Crystal, Symmetry, System, Functional, Remark, Result, observed
AlLa2Li3Pb4, P-4m2, -, SCAN+rVV10, doubtful: it includes the strain energy of another functional's geometry, formation energy from the elements -0.64 eV atom⁻¹, -
IrRu7, Fm-3m, -, DFT (r2SCAN), -, density of states N(E) averaged over approximately E_F ± 0.2 eV 0.963 states/eV per atom, -
Cs2RbMnO4, Imm2, spins up-up-down, hybrid DFT (HSE06), "doubtful: the run may have ended in a false, metastable or unconverged electronic or spin state", calculated band gap E_g 3.73 eV, -
CH2N4, P1, -, HSE06+D3, -, calculated band gap E_g 6.78 eV, -
Ni4VY, F-43m, -, DFT (r2SCAN), not the ground state, net spin moment 0.43 μB per atom, -
orthorhombic L-cysteine (C3H7NO2S), -, -, DFT (LDA), doubtful: it includes the strain energy of another functional's geometry, formation energy from the elements -0.61 eV atom⁻¹, formation enthalpy = -534 kJ/mol
NPRu, Pmn2_1, Pmn21-type ordering, DFT (r2SCAN), -, lattice parameter a 2.800 Å; unit-cell parameter b 4.546 Å; unit cell dimension c 5.429 Å; crystal density 7.019 g cm⁻³; ⟨d_NN⟩ 1.824 Å, -
AuFeSb4, P2/m, -, DFT (r2SCAN), -, "lattice parameter a 5.378 Å; unit-cell parameter b 3.916 Å; unit cell dimension c 6.534 Å; crystal density 8.929 g cm⁻³; ⟨d_NN⟩ 2.540 Å; ∠(a, c) of the conventional cell 90.36 deg", -
BiS3Sc, P-1, "ordered, space group P-1, 75% unlike pairs", WC, doubtful: it includes the strain energy of another functional's geometry, energy relative to the ordered P21/m structure 35.10 meV/atom, -
LaSb6Y5, C2/m, under +3% shear between [100] and [010], DFT-PBEsol, -, density of states N(E) averaged over approximately E_F ± 0.4 eV 0.178 states/eV per atom; strain energy E_s 3.112 meV/atom; shear stress component 1.119 GPa, -
Hf2Nb2B3, C2/m, -1% biaxial strain in the (001) plane, DFT (r2SCAN), -, density of states N(E) averaged over approximately E_F ± 0.2 eV 0.404 states/eV per atom; strain energy E_s 3.250 meV/atom; mean in-plane stress σ_∥ (positive = tensile) -3.456 GPa, -
V2GaC, P63/mmc, "+2% biaxial strain in the (0001) plane, other dimensions held", TASK, -, density of states N(E) averaged over approximately E_F ± 0.2 eV 0.564 states/eV per atom, -
AlCo7, Fm-3m, (001) in-plane biaxial strain of +1.5%, PBEsol+DMFT, -, calculated band gap E_g 0.00 eV, -
Ag6CuSb2, P-62m, -, DFT (LDA), doubtful: it includes the strain energy of another functional's geometry, formation energy from the elements 0.20 eV atom⁻¹, -
Bi6SeSn3Te11, Cm, -, LAK, -, m_h* (harmonic average over directions) 0.192 m0, -
RbCrI3, C2/m, no spin, WC, doubtful: it includes the strain energy of another functional's geometry, total energy with respect to the ferromagnetically initialized calculation 1659 meV per Cr atom, -
AlBi2IS4, C2/m, "(001) plane strained biaxially by +2%, remaining dimensions unchanged", PET-MAD-S 1.6 (machine-learned potential), -, strain energy E_s 6.137 meV/atom; mean in-plane stress σ_∥ (positive = tensile) 1.793 GPa, -
BNi4Y, P6/mmm, under 2.5 GPa, DFT-PBEsol, -, mean atomic volume 11.8 Å^3/atom, -
Cl10H6Pb4Si4, P-1, -, HSE06+D3, -, longest center-to-vertex distance in the Pb coordination polyhedron 1.763 Å, -
Cs2F4O2Te, I4/mmm, -, DFT (r2SCAN), -, θ_D from elastic constants 138.4 K, -
BiGaHf2Pd2, P-4m2, -, vdW-DF3-opt1, -, calculated band gap E_g 0.21 eV, -
CoSi7V6, P4/mmm, -, DFT-PBEsol, doubtful: the cell is unstable against strain in DFT, elastic constant C11 365.7 GPa; elastic constant C12 50.00 GPa; elastic constant C13 162.3 GPa; elastic constant C33 299.1 GPa; elastic constant C44 86.23 GPa, -
Co2NiSi5Ti, P3m1, uniaxial [11-20] strain of +0.8%, DFT (r2SCAN), -, 589 nm reflectivity 40.85 %; n(589 nm) 3.701; extinction coefficient k at 589 nm 1.711; n(193 nm) 1.913; extinction coefficient k at 193 nm 2.795, -
Ba3FeO9Sn2, P-3m1, -, MS1, -, mean atomic volume 13.7 Å^3/atom, -